According to DFT-PBE, L21 MnNi2In has a net moment of 1.1 μB per atom. When it is measured, the saturation moment per atom is 1.1 μB (powder, ground-state spontaneous magnetisation).
According to DFT-PBEsol, the (001) surface of Bi2O3 (space group P-421c) (8.3 Å film) has a surface energy of 0.7 J/m².
At the DFT-PBE level, a (110)-oriented surface of B3 aluminum antimonide (film 19.8 angstroms in thickness) shows a mean distance to the nearest neighbour of 2.689 Å, a distance between the film's outermost nuclei of 18.16 Å and a shortest distance between two atoms of 2.665 Å.
According to BLYP, the (100) surface of VCoSi (space group Pnma) (8.8 Å film) has a density of states within about 0.2 eV of the Fermi level of 0.815 states/eV per atom.
According to DFT (LDA), a (010)-oriented surface of potassium nitrate phase IV (space group Pnma) (film 5.3 angstroms in thickness) has a calculated smallest direct gap of 3.372 eV.
According to mBJ, quartz-type germanium dioxide has a calculated band gap of 5.9 eV. Measurements on it find a band gap of 6.6 eV (hexagonal, quartz type).
At the PW91 level, the (010) surface of FeCoB2 (space group Pmc21) (3.9 Å film) shows a work function of 4.5 eV.
At the revPBE level, a (10-10)-oriented surface of wurtzite gallium phosphide (space group P6_3mc) (film 10.1 angstroms in thickness) shows a surface energy of 0.5 J/m². In the lab, GaP (F-43m) shows a surface energy of 2.6 J/m² (single crystal, (100) face, indentation bend fracture).
At the LAK level, a (11-20)-oriented surface of MgBe2As2 (space group P-3m1) (film 7.5 angstroms in thickness) (remark: doubtful: it includes the strain energy of another functional's geometry) shows a surface energy of 0.6 J/m².
At the DFT-PBEsol level, a (101)-oriented surface of RhPb2 (space group I4/mcm) (film 4.4 angstroms in thickness) shows a density of states within about 0.2 eV of the Fermi level of 0.809 states/eV per atom.
According to DFT-PBEsol, a slab cut parallel to the (100) plane of zirconia (ZrO2) (approx. thickness 9 Å, Ti instead of the outermost Zr) has a calculated smallest direct gap of 1.697 eV.
At the DFT-PBE level, Na2ClF (space group P4/mmm) shows an energy of formation of -2.2 eV per atom.
At the DFT-PBE level, Br_{Se} in a sheet of tin diselenide (SnSe2) (Br doping level: 7.14%) shows a height between the outermost atoms of 3.389 Å, a mean distance from the doped site to its 3 nearest neighbours of 2.982 Å and a change in area per atom of 0.943 %.
At the DFT-PBE level, 4H-germanium shows a lattice constant a of 4.071 Å, a lattice constant c of 13.35 Å, a density of 5.037 g/cm³, a mean distance to the nearest neighbour of 2.491 Å and a shortest distance between two atoms other than H of 2.488 Å. Experiment gives it a = 3.99, c = 13.107 Å (4-layer polytype, powder X-ray diffraction refinement). Experiment gives Ge (diamond cubic, Fd-3m) a density of 5.36 g/cm³.
According to PBE+D3(BJ), a two-dimensional (2D) nanosheet of nickel phosphorus trisulfide (NiPS3) (space group C2/m) (2L) (remark: not the ground state) has a density of states within about 0.2 eV of the Fermi level of 0.265 states/eV per atom, a spin polarisation near the Fermi level of -2.72 % and a largest spin moment on one atom of 1.202 μB.
At the PBE+D3(BJ) level, neutral V_{Te} (site 6 of 9) in Bi2Sb4Te9 (space group P1) (30-atom host supercell) shows a calculated gap between filled and empty levels of 0.155 eV.
According to PBE+D4, a (11-20)-oriented surface of Li4SSe (space group R-3m) (film 8.3 angstroms in thickness) has a calculated band gap of 3.2 eV.
At the PET-OMat-S (machine-learned potential) level, AuYSe2 (space group P3m1) shows a volume of 28 Å³ per atom.
At the optB88-vdW level, a (100)-oriented surface of HZO (HfZrO4) (space group I-4m2) (film 8.0 angstroms in thickness) (remark: doubtful: it includes the strain energy of another functional's geometry) shows a surface energy of 1.2 J/m².
At the PET-OMat-S (machine-learned potential) level, a (100)-oriented surface of NaMnP (space group P4/nmm) (film 5.6 angstroms in thickness) shows a surface energy of 0.9 J/m².
At the HSE06@PBE level, a (11-20)-oriented surface of SnGe2SeTe2 (space group P3m1) (film 4.2 angstroms in thickness) shows a calculated smallest direct gap of 1.556 eV.
According to PBE+D3(BJ), Mg3La3Tl2Ga (space group P-6) (remark: doubtful: it includes the strain energy of another functional's geometry) has an energy of mixing from MgLaTl and MgLaGa in the P-62m structure of -1.458 meV/atom.
According to DFT-PBEsol, CaIn2 (space group P63/mmc) has a volume of 26 Å³ per atom.
According to DFT-PBE, a (111)-oriented surface of Co3Au (space group Pm-3m) (film 6.3 angstroms in thickness) has a density of states within about 0.2 eV of the Fermi level of 0.841 states/eV per atom and a largest spin moment on one atom of 1.750 μB.